CuIn2GeO6 in P-6m2, at 16 GPa; DFT (PBE); computed electronic band gap 0.00 eV
hexagonal cesium magnesium chloride, -0.5% biaxial strain in the (0001) plane; r2SCAN+D4; computed electronic band gap 5.91 eV [lab value: unstrained CsMgCl3 (P63/mmc): band gap 8.5 eV]